Calculations on Ca$_{2}$Pt$_{3}$Si (space group R-3m) with r²SCAN yield a shear modulus of 56 GPa and a Young's modulus of 147 GPa.
With r²SCAN, we obtain for GePd$_{5}$Tb (space group P4/mmm) a shear modulus of 57 GPa and a Young's modulus of 152 GPa.
With r²SCAN+U+rVV10, we obtain for LiFeCl4 (space group P21/c) a shear modulus of 9 GPa and a Young's modulus of 22 GPa.
Calculations on BaF$_{7}$GaMn (space group C2/c) with r²SCAN+U yield a shear modulus of 28 GPa and a Young's modulus of 74 GPa.
Calculations on Al$_{2}$CrLi$_{3}$O$_{6}$ (space group C2/m) with r²SCAN yield a shear modulus of 106 GPa and a Young's modulus of 258 GPa.
Calculations on NiSbS3 (space group C2/m) with r²SCAN yield a shear modulus of 21 GPa and a Young's modulus of 53 GPa.
With r²SCAN+rVV10, we obtain for BiCaO$_{6}$SrY (space group P-1) a shear modulus of 69 GPa and a Young's modulus of 177 GPa.
Calculations on Hg$_{2}$S$_{3}$Zn (space group Cmc2$_{1}$) with r²SCAN+rVV10 yield a shear modulus of 19 GPa and a Young's modulus of 52 GPa.
With r²SCAN+rVV10, we obtain for CsPrZnSe3 (space group Cmcm) a shear modulus of 15 GPa and a Young's modulus of 38 GPa.
With r²SCAN+rVV10, we obtain for FeIn$_{3}$ (space group P4$_{2}$/mnm) a shear modulus of 31 GPa and a Young's modulus of 80 GPa.
Calculations on B$_{36}$Sc$_{17}$Te (space group R-3m) with r²SCAN yield a shear modulus of 191 GPa and a Young's modulus of 429 GPa.
With r²SCAN, we obtain for Th3Co2Si3 (space group Cmcm) a shear modulus of 44 GPa and a Young's modulus of 118 GPa.
Calculations on WMnB2 (space group Amm2) with r²SCAN yield a shear modulus of 200 GPa and a Young's modulus of 483 GPa.
With r²SCAN, we obtain for GaNiTa$_{4}$ (space group I422) a shear modulus of 89 GPa and a Young's modulus of 235 GPa.
With r²SCAN, we obtain for Al$_{3}$CuTi$_{2}$ (space group R-3m) a shear modulus of 93 GPa and a Young's modulus of 225 GPa.
Calculations on Heusler Ru2TiSn (space group Fm-3m) with r²SCAN yield a shear modulus of 123 GPa and a Young's modulus of 312 GPa.
With r²SCAN, we obtain for CuLaS$_{3}$ (space group P2$_{1}$) a shear modulus of 21 GPa and a Young's modulus of 57 GPa.
Calculations on AlOSr$_{3}$ (space group Pm-3m) with r²SCAN yield a shear modulus of 30 GPa and a Young's modulus of 74 GPa.
With r²SCAN+rVV10, we obtain for scandium monotelluride (ScTe) (space group Fm-3m) a shear modulus of 34 GPa and a Young's modulus of 87 GPa.
Calculations on C$_{2}$TaTi$_{2}$ (space group C2/m) with r²SCAN yield a shear modulus of 134 GPa and a Young's modulus of 334 GPa.
With r²SCAN, we obtain for Ir$_{7}$Lu (space group Fm-3m) a shear modulus of 189 GPa and a Young's modulus of 470 GPa.
Calculations on B$_{2}$K$_{2}$Se$_{7}$ (space group C2/c) with r²SCAN yield a shear modulus of 9 GPa and a Young's modulus of 23 GPa.
Calculations on Pd$_{7}$Rh (space group Fm-3m) with r²SCAN yield a shear modulus of 64 GPa and a Young's modulus of 173 GPa.
With r²SCAN, we obtain for Y3ZrN4 (space group Pm-3m) a shear modulus of 143 GPa and a Young's modulus of 345 GPa.
With r²SCAN+rVV10, we obtain for AgMo$_{7}$Se$_{16}$ (space group Cm) a shear modulus of 26 GPa and a Young's modulus of 66 GPa.
Calculations on orthorhombic dicalcium silicide with r²SCAN+rVV10 yield a shear modulus of 25 GPa and a Young's modulus of 61 GPa.
With r²SCAN+rVV10, we obtain for gallium bismuthide (GaBi) (space group P4/nmm) a shear modulus of 10 GPa and a Young's modulus of 27 GPa.
With r²SCAN, we obtain for ordered Sc$_{3}$Te$_{0.5}$Se$_{1.5}$ (space group P2$_{1}$/m) a shear modulus of 34 GPa and a Young's modulus of 87 GPa.
Calculations on rhombohedral Bi2Te3 (space group R-3m) with r²SCAN+U+rVV10 yield a shear modulus of 18 GPa and a Young's modulus of 45 GPa. In experiments on it, the shear modulus is 18 GPa (polycrystal, 300 K, resonant ultrasound) and the Young's modulus is 47 GPa (polycrystal, 300 K, resonant ultrasound).
With r²SCAN+rVV10, we obtain for strontium tellurate (SrTeO$_{4}$) (space group P2$_{1}$/c) a shear modulus of 31.8 GPa and a Young's modulus of 79.8 GPa.
With LDA, we obtain for Mo$_{4}$Ta$_{3}$Ti$_{2}$ (space group I4/mmm) a shear modulus of 40 GPa and a Young's modulus of 113 GPa.
With r²SCAN, we obtain for Cd$_{3}$SSe$_{2}$ (space group Cc) a shear modulus of 16 GPa and a Young's modulus of 43 GPa.